Calculated properties

* MnCo₂Pd (#99): LDA (VWN) N(E) within ~0.2 eV of E_F 0.823 states/eV per atom, avg. Fermi velocity v_F 2.809 10⁵ m/s, degree of spin polarisation around E_F -41.54 %, max. atomic spin moment m_s 3.416 Bohr magnetons
* MoReS₄ (#160), under 6 GPa pressure: r²SCAN+D3(BJ) N(E) within ~0.2 eV of E_F 0.630 states/eV per atom
* ZrMoS₃Te (#156): DFT (PBEsol) N(E) within ~0.2 eV of E_F 0.619 states/eV per atom
* Li₂PtGa (#216): DFT (PBE) N(E) within ~0.2 eV of E_F 0.345 states/eV per atom, avg. Fermi velocity v_F 8.531 10⁵ m/s, G_H 32.49 GPa, polycrystalline Young's modulus (Hill) 86.18 GPa, elastic stiffness c11 99.10 GPa, elastic stiffness c12 74.40 GPa
* CoAuSn8 (C222): DFT (LDA) N(E) within ~0.2 eV of E_F 0.377 states/eV per atom
* Ru₉Pt (#187), ε_biax = -1.5% in the (10-10) plane, all other strains zero: DFT (r2SCAN) N(E) within ~0.2 eV of E_F 0.809 states/eV per atom, average in-plane normal stress (+ tensile, − compressive) -12.95 GPa
* LaMn2Si2 (I4/mmm): DFT (PBEsol) N(E) within ~0.2 eV of E_F 0.617 states/eV per atom, degree of spin polarisation around E_F -15.99 %, max. atomic spin moment m_s 2.002 Bohr magnetons [observed: ordered moment 2.74 μB (for Mn, 4.2 K, neutron powder diffraction)]
* TiTaC₂ (#166), under uniaxial strain of +1.6% in the [1-100] direction: DFT (PBEsol) N(E) within ~0.2 eV of E_F 0.297 states/eV per atom, strain-induced change in total energy 3.983 meV per atom, uniaxial stress σ (positive in tension) 7.742 GPa